First-principles data

When monoclinic Rb2Zn2OSe2 [C2/m, monoclinic] is calculated with PBEsol, the static dielectric constant κ is 10.
We ran PBEsol on rock-salt sodium bromide [Fm-3m, cubic] (at 6 GPa) (remark: without LO-TO splitting) and found that its highest Γ-point phonon frequency is 205 1/cm. When NaBr (Fm-3m) is measured, the highest zone-centre phonon is 135 cm⁻¹ (film, far-infrared transmission).
When monoclinic NbAs2 (niobium diarsenide) [C2/m, monoclinic] (-3% (100) biaxial strain) is calculated with PBEsol, the strain energy per atom is 27.92 meV/atom and the mean in-plane normal stress in the tension-positive convention is -8.838 GPa.
When rhombohedral Hf2Mn3Ga [R-3m, rhombohedral] ((0001)-plane biaxial strain: +1%, cell clamped out of plane) is calculated with r²SCAN, the lowest optical phonon frequency at Γ (imaginary shown as negative) is 102.2 1/cm.
When TlGaCl3F3 [P1] is calculated with PBEsol, the volume per atom is 19 Å3/atom.
When orthorhombic AlSbO4 (aluminum antimonate) [Cmcm, orthorhombic] is calculated with PBEsol (remark: without LO-TO splitting), the highest Γ-point phonon frequency is 816 1/cm.
When cubic ordered Mg2Sn0.5Si0.5O4 [F-43m, cubic] is calculated with PET-OMat-S (machine-learned potential), the lattice thermal conductivity (κxx + κyy + κzz)/3 at 300 K is 9.446 W m⁻¹ K⁻¹ and the average lattice thermal conductivity of the isotopically pure crystal at 300 K is 9.622 W m⁻¹ K⁻¹.
We ran PET-OMat-S (machine-learned potential) on trigonal KYTe2 [P-3m1, trigonal] and found that its elastic constant C44 is 14.55 GPa, its Poisson's ratio from the Hill-averaged bulk and shear moduli is 0.250, its longitudinal sound speed in the polycrystalline material is 3.331 km s⁻¹, its transverse wave speed cT in a polycrystalline solid is 1.923 km s⁻¹ and its Debye temperature ΘD from the average sound velocity is 191.5 K.
We ran PBEsol on triclinic Bi4O7 [P-1, triclinic] (-3% (100) biaxial strain) and found that its lowest optical phonon frequency at Γ (imaginary shown as negative) is 53.24 1/cm.
We ran SOGGA on monoclinic In2Sc3P5 [C2/m, monoclinic] (remark: doubtful: it includes the strain energy of another functional's geometry) and found that its E_f is -0.8 eV per atom.
When AuPdCuSn [I-4m2] is calculated with r²SCAN, the ab-plane ρ × λ is 9.150 10⁻¹⁶ Ω m² and the product of resistivity and electron mean free path along the c direction is 7.946 10⁻¹⁶ Ω m².
We ran WC on tetragonal RbCrSe2 [I-4m2, tetragonal] and found that its magnetic moment is 0.8 μB per atom.
When orthorhombic ordered Ga0.5Al0.5P [Pmm2, orthorhombic] is calculated with GFN1-xTB (tight binding), the volume per atom is 22 Å3/atom.
We ran SevenNet-l3i5 (machine-learned potential) on cubic AgPdAl2 [Fm-3m, cubic] and found that its volume per atom is 15 Å3/atom.
We ran r²SCAN on trigonal Al3BP3Sb [P3m1, trigonal] (at 2 GPa) and found that its volume per atom is 20 Å3/atom.
When cubic Fr2LuAgI6 [Fm-3m, cubic] is calculated with OFR2, the direction-averaged hole mass mh (harmonic mean) is 0.521 m_0.